rev-vdW-DF2 predicts that TiZr2HfS8 in P3m1 has a unit-cell parameter a of 3.587 angstrom, a length of lattice vector c of 23.07 angstrom, a mass density of 4.298 g/cm³ and an average nearest-neighbor distance of 2.527 angstrom.
HSE06@PBE predicts that SnMgO2 in P4mm has a computed E_gap of 2.25 eV.
rev-vdW-DF2 gives AlBSb2 in Pmma an E_form of 0.71 eV atom⁻¹.
rev-vdW-DF2 gives AlB5N6 in Amm2 (at 2 GPa) a maximum distance from Al to its first-shell neighbors of 1.722 angstrom and a relative volume variation of -5.136 %.
r2SCAN gives Sn2WS2Se4 in P3m1 an electronic DOS in a window of about ±0.2 eV centered on the Fermi energy of 0.194 states/eV per atom.
MS2 gives Ta3ZrSi4 in Pmm2 an electronic DOS in a window of about ±0.2 eV centered on the Fermi energy of 0.445 states/eV per atom.
vdW-DF-cx predicts that tungsten disulphide (WS2) in P63/mmc ((0001) in-plane biaxial strain of -1%) has an average volume per atom of 17.4 Å³ per atom. In the lab, unstrained WS2 (P63/mmc) shows a volume of 17.68 Å³/atom (diffraction).
PBE gives a two-dimensional crystal of germanium monosulfide (GeS) (uniaxially strained by -1.5% along a shortest lattice vector) an electron affinity χ of 3.38 eV.
PBEsol predicts that GaY3O6 in R3 has an average volume per atom of 12.9 Å³ per atom.
PBE+U predicts that CuBiVO4 in P4322 has an E_form of -1.67 eV atom⁻¹.
PBE gives scandium dichloride (ScCl2) in Fm-3m an electronic DOS in a window of about ±0.2 eV centered on the Fermi energy of 1.940 states/eV per atom and an average band velocity magnitude at E_F of 1.121 10⁵ m/s.
PBE predicts that GeSiO4 in Cmmm has a lowest zone-centre optic mode frequency (negative when imaginary) of 184.8 cm⁻¹, an ε_∞ (isotropic average) of 3.941 and a directionally averaged long-wavelength refractive index of 1.985.
LDA gives Mo2ZrN3 in P6322 ((11-20) in-plane biaxial strain of +1.2%) a length of lattice vector c of 5.773 angstrom, a mass density of 8.588 g/cm³, an average nearest-neighbor distance of 2.181 angstrom, a shortest Mo–neighbor distance in the first coordination shell of 2.161 angstrom, a maximum distance from Mo to its first-shell neighbors of 2.242 angstrom and a strain perpendicular to the (11-20) plane of -1.115 %.
PBE predicts that fluorite-type Al2Cu in Fm-3m (remark: without LO-TO splitting) has a highest-frequency Γ mode without LO–TO splitting of 273 cm⁻¹.
r2SCAN predicts that Ga2HgAs2 in Cmmm has an E_form of 0.12 eV atom⁻¹.
PBE predicts that Pd2CaAs2 in I4/mmm has an average volume per atom of 19.5 Å³ per atom.
CHGNet 0.3.0 (machine-learned potential) predicts that Ge3Si5 in Cmm2 (at a pressure of 2 GPa) (remark: without LO-TO splitting) has a highest-frequency Γ mode without LO–TO splitting of 417 cm⁻¹.
PBEsol gives CoIr in R-3m ((11-20) in-plane biaxial strain of -2.4%) an electronic DOS in a window of about ±0.4 eV centered on the Fermi energy of 1.265 states/eV per atom, a largest single-site spin moment (m_max) of 1.332 Bohr magnetons, an E_strained − E_unstrained of 29.96 meV/atom and an avg. in-plane stress (+ = tension) of -16.60 GPa.
PBE+D3 gives Cd2SeTe in P3m1 ((0001) in-plane biaxial strain of -0.8%) (remark: without LO-TO splitting) a highest-frequency Γ mode without LO–TO splitting of 178 cm⁻¹.
MACE-MPA-0 (machine-learned potential) gives NiZrSi2 in Pmn21 an average volume per atom of 14.3 Å³ per atom.
optB88-vdW gives Al10MoW in P312 an electronic DOS in a window of about ±0.4 eV centered on the Fermi energy of 0.180 states/eV per atom.
LAK gives Sn4SiGe3 in P3m1 an electronic DOS in a window of about ±0.2 eV centered on the Fermi energy of 0.073 states/eV per atom.
PBEsol gives Mn in Im-3m a DOS(E_F) of 2.137 states/eV per atom and an average band velocity magnitude at E_F of 3.255 10⁵ m/s.
PBE predicts that YInN2 in P4/nmm (+0.75% biaxial strain in the (001) plane) has a lowest zone-centre optic mode frequency (negative when imaginary) of 79.20 cm⁻¹.